Crystal  Space group  Case  lab value  Functional  Remark  Result
rhombohedral K2SnTeO6  R3  -  -  SevenNet-l3i5 (machine-learned potential)  -  modulus of rigidity (Hill average) 28.97 GPa; E_Hill 74.84 GPa; C11 149.9 GPa; C12 72.07 GPa; C13 20.74 GPa; C33 71.38 GPa
LaAg4In  F-43m  -  -  MACE-MPA-0 (machine-learned potential)  -  B_0 70 GPa
Mg3Cd2HgTe6  P3m1  -  -  PET-MAD-S 1.6 (machine-learned potential)  -  lowest zone-center optical phonon frequency (negative if imaginary) 15.78 cm-1
tetragonal Zr4AgZn3  P4/mmm  -  -  DFT (PBEsol)  -  C33 137.8 GPa; C44 64.27 GPa; polycrystalline Poisson's ratio ν (Hill average) 0.360; longitudinal wave velocity of the polycrystalline aggregate 4.683 km/s; speed of sound (shear waves, polycrystal) 2.192 km/s; θ_D from the mean sound velocity 279.0 K
CdSe  Fm-3m  -  CdSe (P63mc): volume = 28.05 Å³/atom (diffraction)  HSE06 hybrid DFT  -  mean atomic volume 23 Å3/atom
CdPtSn2O6  Cmmm  at 6 GPa  -  HISS  doubtful  calculated bandgap 1.2 eV
tetragonal NbNi2Si2  I4/mmm  -  -  HSE06 hybrid DFT  -  lowest zone-center optical phonon frequency (negative if imaginary) 161.6 cm-1
Sc2HfInC  P4/mmm  -  -  r2SCAN meta-GGA  -  bulk resistivity × MFP, c direction 17.69 10⁻¹⁶ Ω m²
rhombohedral Ra4AsP3H4  R3m  -  -  AM05+SOC  -  calculated E_g^dir 0.836 eV
awaruite (Ni3Fe)  -  ε_biax = -1.2% in the (001) plane  -  PBEsol+DMFT  -  largest long-lived d-shell local moment in the paramagnetic state 2.535 μB; max. d-shell μ_inst 2.752 μB
Ca5NbO6  C2/m  -  -  PET-OMat-S (machine-learned potential)  -  lowest zone-center optical phonon frequency (negative if imaginary) 153.3 cm-1
tetragonal ordered Hg0.25Mg0.75O  P-4m2  -  -  r2SCAN meta-GGA  -  calculated bandgap 1.2 eV